DFT results

monoclinic K<sub>2</sub>GaBiO<sub>4</sub> (space group P2/m) by vdW-DF3-opt2 => m<sub>e</sub>* 0.60 m_0
AuAgCl6 (space group R-3), -1.5% biaxial strain in the (0001) plane, other dimensions held by PBEsol+D3(BJ)-ATM => lowest optical phonon frequency at Γ (imaginary shown as negative) 59.72 cm^-1
monoclinic Cd<sub>2</sub>C<sub>3</sub> (space group C2/m) by HSE => theoretical E<sub>g</sub> (direct) 1.155 eV
cubic ZrIrCoAl (space group F-43m), biaxially strained by -1.2% in the (001) plane by HSE => theoretical E<sub>g</sub> 0.00 eV
GaAgTe4 (space group P2/m), at 1 GPa by TM => near-Fermi-level density of states (DOS, window half-width ≈ 0.2 eV) 0.444 states/eV per atom
rhombohedral BaAs<sub>2</sub>O<sub>4</sub> (space group R-3m) by evGW0@r2SCAN => theoretical E<sub>g</sub> (direct) 3.985 eV
orthorhombic Rb<sub>4</sub>Au<sub>4</sub>Se<sub>2</sub>TeS (space group Imm2) by PET-OMat-S (machine-learned potential) => Γ-point frequency of the computational cell's topmost phonon branch 321.6 cm^-1, ΔH<sub>mix</sub> relative to Rb<sub>2</sub>Au<sub>2</sub>SeTe (Amm2) and Rb<sub>2</sub>Au<sub>2</sub>SeS (Amm2) 1.321 meV per atom
tetragonal AuAg (space group I4<sub>1</sub>/amd) by HSE => near-Fermi-level density of states (DOS, window half-width ≈ 0.2 eV) 0.238 states/eV per atom, Fermi-surface average of v<sub>F</sub> 13.86 10⁵ m/s
tetragonal W<sub>8</sub>Al<sub>3</sub>B (space group P422) by LDA => theoretical E<sub>g</sub> 0.00 eV
rhombohedral CaY<sub>2</sub>Al<sub>9</sub> (space group R-3m) by GGA-PBEsol => theoretical E<sub>g</sub> 0.00 eV
orthorhombic SrNi<sub>2</sub>Ge<sub>2</sub> (space group Fmmm) by GGA-PBEsol => mean atomic volume 17.3 Å^3/atom
monoclinic Ni<sub>2</sub>AgAu (space group P2/m) by EAM (force field) => B<sub>0</sub> 141 GPa
cubic ZrNi<sub>2</sub>In (space group Fm-3m), at the lattice parameters of TiNi<sub>2</sub>In by r²SCAN => net magnetization 0.00 μB per atom
Mo3WTe8 (space group P-6m2) by HSE (remark: doubtful: it includes the strain energy of another functional's geometry) => ΔH<sub>mix</sub> relative to MoTe<sub>2</sub> (P-6m2) and WTe<sub>2</sub> (P-6m2) -1.131 meV per atom
trigonal Pd<sub>2</sub>In<sub>3</sub> (space group P-3m1), biaxially strained by -1.6% in the (0001) plane by r²SCAN => ρ<sub>calc</sub> 9.445 g/cm3, mean NN distance 2.744 Å, distance from In to its farthest first-shell neighbor 3.274 Å
orthorhombic Pd<sub>6</sub>In<sub>3</sub>Hf<sub>2</sub>Ga (space group Cmmm) by HSE12s => near-Fermi-level density of states (DOS, window half-width ≈ 0.4 eV) 0.281 states/eV per atom
4H-ZnS (space group P63mc), +4.5% shear strain between [1-100] and [11-20] by GGA-PBEsol => total (electronic + ionic) dielectric constant 9.0 [experiment: unstrained ZnS (F-43m): static permittivity = 8.37 (300 K)]
ZnTe (space group F-43m), +1.5% uniaxial strain along [111] by r²SCAN => theoretical E<sub>g</sub> (direct) 1.701 eV [experiment: unstrained ZnTe (F-43m): band gap = 2.3 eV (300 K)]
orthorhombic Ta<sub>2</sub>PtPd (space group Cmmm), biaxially strained by +0.5% in the (001) plane by PET-OMat-S (machine-learned potential) (remark: without LO-TO splitting) => highest Γ-point phonon frequency 189 cm^-1
cubic Sc<sub>3</sub>CuO (space group Pm-3m) by SevenNet-l3i5 (machine-learned potential) (remark: without LO-TO splitting) => highest Γ-point phonon frequency 391 cm^-1
monoclinic Sb<sub>3</sub>AlNAs<sub>3</sub> (space group Cm), +3% biaxial strain parallel to (001), zero out-of-plane strain by GGA-PBEsol => lowest optical phonon frequency at Γ (imaginary shown as negative) 29.95 cm^-1
SrMg2La (space group P4/mmm) by HSEsol => near-Fermi-level density of states (DOS, window half-width ≈ 0.2 eV) 0.711 states/eV per atom
cubic CdRuNiPb (space group F-43m) by RPA@r2SCAN => formation energy per atom 0.26 eV per atom
tetragonal Zn<sub>2</sub>SnGeN<sub>4</sub> (space group I-4), uniaxial [001] strain of +1% by HSE => theoretical E<sub>g</sub> (direct) 1.991 eV